First-principles data

hafnium monocarbide [Fm3̄m], in the unit cell of HfN / PBE / average nearest-neighbor distance ⟨dNN⟩ 2.274 Å / average nearest-neighbor distance at the 6-coordinate C site 2.274 Å
alpha-quartz BeF2 [P3121], +0.75% biaxial strain in the (0001) plane / MACE-MPA-0+D3(BJ) (machine-learned potential) / mean atomic volume 12 Å³/atom [measured: unstrained BeF2 (P3121): volume 11.21 Å³/atom (100 K, diffraction)]
CdSnF₆ [R3̄], +4.5% equibiaxial strain in (0001), other strain components zero / PBE0 / calculated E_gap 6.6 eV
Nb4TaN5 [I4/mmm] / MACE-MPA-0 (machine-learned potential) (remark: without LO-TO splitting) / highest phonon wavenumber at q = 0 (without LO–TO splitting) 555 cm-1